trigonal Ga4Al4Sb5As3 (P3m1), -0.75% biaxial strain in the (11-20) plane by r²SCAN => atomic volume 26.5 Å^3/atom
double perovskite Ba2MgUO6, +3% biaxial strain in the (111) plane by GGA-PBEsol => atomic volume 15.1 Å^3/atom
orthorhombic POCl3 (Pmn2_1) by r2SCAN+D3(BJ) => atomic volume 27.5 Å^3/atom
orthorhombic Pt4In (Imma) by PET-OMat-S (machine-learned potential) => atomic volume 16.7 Å^3/atom
Ti2PtSe6 (C2/m), at 1.5 GPa by vdW-DF-C09 => atomic volume 21.2 Å^3/atom
tetragonal BeCaO2 (I-42d), +1.5% biaxial strain in the (001) plane by GGA-PBEsol => atomic volume 10.1 Å^3/atom
YAlO3 (Pnma) by PET-OMat-S (machine-learned potential) => atomic volume 10.4 Å^3/atom; vs lab value: YAlO3 (P63/mmc): volume = 12.34 Å³/atom (diffraction)
cubic PdF2 (Fm-3m) by GGA-PBEsol => atomic volume 12.1 Å^3/atom; vs lab value: PdF2 (P42/mnm): volume = 13.87 Å³/atom (diffraction)
triclinic C12H12N2Te2 (P-1), at 1.5 GPa by HSE06+D3 => atomic volume 10.5 Å^3/atom; vs lab value: C12H12N2Te2 (P-1) at ambient pressure: volume = 11.63 Å³/atom (93 K, diffraction)
monoclinic Sc3AlN4 (P2/m), +1.5% biaxial strain in the (100) plane by GGA-PBEsol => atomic volume 10.8 Å^3/atom
Ca2PtAu (Amm2), +2.4% uniaxial strain along [100] by vdW-DF2 => atomic volume 26.0 Å^3/atom
K3RbHgP2 (R3m) by GGA-PBEsol => atomic volume 36.0 Å^3/atom
orthorhombic WRu3 (Imm2), -1.5% uniaxial strain along [001] by GGA-PBEsol => atomic volume 13.8 Å^3/atom
C9H11ClN2O (P-1), at 2 GPa by r2SCAN+D3(BJ) => atomic volume 8.7 Å^3/atom; vs lab value: C9H11ClN2O (P-1) at ambient pressure: volume = 10.41 Å³/atom (293 K, diffraction)
trigonal YCuTe2 (P-3m1) by PET-OMat-S+D3(BJ) (machine-learned potential) => atomic volume 24.7 Å^3/atom
rhombohedral F (R-3m), at 8 GPa by r2SCAN+D3(BJ) (remark: doubtful: two programs disagree under rVV10) => atomic volume 10.3 Å^3/atom
tetragonal Gd2Au2In (P4/mbm) by r²SCAN => atomic volume 24.0 Å^3/atom
monoclinic PtPdSi2 (P2_1/m) by r²SCAN => atomic volume 15.0 Å^3/atom
Au2CoGeS4 (Pmn21), no spin by GGA-PBEsol => atomic volume 19.2 Å^3/atom
TiCo4Pt (F-43m) by mBEEF (remark: doubtful) => atomic volume 12.2 Å^3/atom
trigonal InGa3Al4N8 (P3m1), +0.75% uniaxial strain along [0001] by GGA-PBEsol => atomic volume 11.4 Å^3/atom
monoclinic Zn4PbGeO8 (C2/m) by HSE => atomic volume 11.4 Å^3/atom
orthorhombic Ba2HfOS3 (Immm), -0.5% biaxial strain in the (001) plane by SevenNet-0 (machine-learned potential) => atomic volume 24.3 Å^3/atom
K2Cd2STeSe (Cm), +1.5% biaxial strain in the (001) plane by CHGNet 0.3.0 (machine-learned potential) => atomic volume 33.9 Å^3/atom
tetragonal YScSn6 (P4/mmm) by N12 => atomic volume 24.1 Å^3/atom
Zr6RuRh (I4/mmm), -2.4% biaxial strain in the (001) plane by HSE => atomic volume 19.6 Å^3/atom
orthorhombic BaPbBi2 (Cmcm) by PET-MAD-S 1.6 (machine-learned potential) => atomic volume 37.1 Å^3/atom
rhombohedral ZnAl2Se4 (R-3m), +3% biaxial strain in the (0001) plane by MACE-MPA-0+D3(BJ) (machine-learned potential) => atomic volume 24.3 Å^3/atom; vs lab value: unstrained ZnAl2Se4 (I-4): volume = 23.58 Å³/atom (diffraction)
trigonal Ac2SiI2 (P-3m1) by rev-vdW-DF2 => atomic volume 40.7 Å^3/atom
Zr5Ru4In (P4/mmm), -2.4% uniaxial strain along [100] by HSE => atomic volume 18.1 Å^3/atom
hexagonal Sc3PtCu2Al3 (P-62m) by r²SCAN => atomic volume 17.0 Å^3/atom
tetragonal SiO2 (I4_1/amd), started as anatase by BKS (force field) => atomic volume 8.2 Å^3/atom; vs lab value: SiO2 (P3221): volume = 12.55 Å³/atom (diffraction)